Calculated properties

When orthorhombic platinum silicide (space group Pnma) is calculated with r²SCAN, the mean atomic volume is 15 Å³ per atom. As measured, PtSi (Pnma) has a volume of 14.79 Å³/atom (diffraction).

When SrCa3Al4Ge4 (space group P-6m2) is calculated with r²SCAN, the density is 3.59 g/cm^3, the energy above the convex hull of competing phases is 30 meV/atom, the cohesive energy (E_coh) is 3.70 eV atom⁻¹ and the D(E_F) is 0.34 per eV per atom.

When Ba3SiO (space group Pnma) is calculated with r2SCAN+rVV10, the net magnetic moment μ is 0.0 μB per atom.

When tetragonal Ag2BeSiO4 (space group I-4) is calculated with r²SCAN, the mean atomic volume is 11 Å³ per atom.

When tetragonal CdMn4S5 (space group I4/m) is calculated with r²SCAN, the α_V/3 at 300 K (r2SCAN, full QHA) is 18.5 10⁻⁶/K, the fraction of the positive contribution to thermal expansion canceled by modes with negative Grüneisen parameters at 300 K (r2SCAN) is 0.00 % and the absolute difference between the r2SCAN mean linear thermal expansion coefficient at 300 K and 17 × 10⁻⁶/K is 0.2 10⁻⁶/K.

We ran r²SCAN on tetragonal CaHg2Sb2 (space group I4_1/amd) and found that its density is 6.99 g/cm^3, its energy above the convex hull of competing phases is 57 meV/atom and its cohesive energy (E_coh) is 2.01 eV atom⁻¹.

We ran rev-vdW-DF2 on trigonal Bi7Te10I (space group P3m1) and found that its mean atomic volume is 35 Å³ per atom.

We ran r2SCAN+U on triclinic Ti3Ta6O14 (space group P-1) and found that its enthalpy of formation is -2.8 eV atom⁻¹.

When monoclinic LiAlGe2Si5As2 (space group C2/m) is calculated with HSE06, the theoretical energy band gap is 1.1 eV.

We ran r²SCAN on rhombohedral CaNd3Sc4Te8(21-31) surface (space group R3m) and found that its E_surf is 0.6 J/m^2.

We ran r2SCAN+rVV10 on trigonal GeW2S6 (space group P-3m1) and found that its mean atomic volume is 19 Å³ per atom.

We ran r2SCAN+rVV10 on orthorhombic lithium metathiogermanate (space group Imm2) and found that its rigidity modulus is 15 GPa and its Young's modulus (Y) is 40 GPa.